Computed values

With PET-OMat-S+D3(BJ) (machine-learned potential), we obtain for an atomically thin sheet of monoclinic tungsten molybdenum sulfide (WMo4S10) [No. 8] (layer count 1) a ΔEf of -0.9 eV atom⁻¹.
With PBEsol+D3(BJ), we obtain for tetragonal Mg-Cu-Zn compound Mg4CuZn [No. 97] (remark: doubtful: it includes the strain energy of another functional's geometry) a ΔEf of -0.1 eV atom⁻¹.
With PET-MAD-S 1.6 (machine-learned potential), we obtain for orthorhombic Ca-Zn compound Ca3Zn [No. 62] a ΔEf of -0.1 eV atom⁻¹.
Calculations on tetragonal Mg-La-Pd compound Mg2LaPd2 [No. 139] with r²SCAN+SOC (remark: doubtful: it includes the strain energy of another functional's geometry) yield a ΔEf of -0.7 eV atom⁻¹.
With AM05, we obtain for orthorhombic zirconium titanium gallium carbide (Zr2TiGaC) [No. 63] (remark: doubtful: it includes the strain energy of another functional's geometry) a ΔEf of -0.7 eV atom⁻¹.
With DFT (r2SCAN), we obtain for Pb8Se3Te4S [Pm] a ΔEf of -0.6 eV atom⁻¹.
With DFT (PBEsol), we obtain for tetragonal Ga2SiS [No. 122] a ΔEf of -0.3 eV atom⁻¹.
Calculations on tetragonal barium platinum arsenide (BaPt2As) [No. 122] with DFT (r2SCAN) yield a ΔEf of -0.9 eV atom⁻¹.
Calculations on TlInF3 [I4/mmm] with r²SCAN+rVV10 yield a ΔEf of -2.3 eV atom⁻¹.
Calculations on hexagonal Zr-V-Ga compound Zr6VGa2 [No. 189] with DFT (PBEsol) yield a ΔEf of -0.3 eV atom⁻¹.
Calculations on tetragonal Mg-In-Ga compound Mg5In2Ga [No. 139] with PET-OMAD-S (machine-learned potential) yield a ΔEf of -0.1 eV atom⁻¹.
With DFT (r2SCAN), we obtain for SrMgIrO6 [P312] a ΔEf of -1.6 eV atom⁻¹.
Calculations on BaAuO2 [P63/mmc] with DFT (r2SCAN) yield a ΔEf of -1.5 eV atom⁻¹.
With DFT (r2SCAN), we obtain for orthorhombic InAlBSb3 [No. 44] a ΔEf of 0.1 eV atom⁻¹.
Calculations on orthorhombic In2GaAlPAs3 [No. 42] with DFT (r2SCAN) yield a ΔEf of -0.5 eV atom⁻¹.
Calculations on orthorhombic hafnium niobium molybdenum carbide (Hf4NbMoC6) [No. 38] with AM05 (remark: doubtful: it includes the strain energy of another functional's geometry) yield a ΔEf of -0.6 eV atom⁻¹.
Calculations on Al4PN3 [Pm-3m] with DFT (PBEsol) yield a ΔEf of -0.6 eV atom⁻¹.
When SrZrO3 (Pnma) is measured, the formation enthalpy is -1767.3 kJ/mol, or -3.6634 eV/atom (298 K). With DFT (PBEsol), we obtain for SrZrO3 [Imma] a ΔEf of -3.4 eV atom⁻¹.
With DFT (PBEsol), we obtain for monoclinic sodium lithium platinum oxide (NaLi3PtO4) [No. 8] a ΔEf of -1.4 eV atom⁻¹.
With rev-vdW-DF2, we obtain for an atomically thin sheet of monoclinic hafnium titanium selenide (HfTiSe4) [No. 12] (layer count 1) a ΔEf of -1.1 eV atom⁻¹.
Calculations on an atomically thin sheet of triclinic PtTeCl2 [No. 2] (layer count 1) with rVV10 yield a ΔEf of -0.5 eV atom⁻¹.
Calculations on orthorhombic hafnium zirconium oxide (Hf3ZrO2) [No. 74] with DFT (r2SCAN) yield a ΔEf of -1.8 eV atom⁻¹.
With hybrid DFT (HSE06), we obtain for CsMgBr3 [P63/mmc] a ΔEf of -1.9 eV atom⁻¹.
Measurements on RbReO4 (I41/a) find a formation enthalpy of -1103 kJ/mol, or -1.905 eV/atom (evaluated thermochemical data). With AM05, we obtain for tetragonal rubidium rhenium oxide (RbReO4) [No. 88] a ΔEf of -1.9 eV atom⁻¹.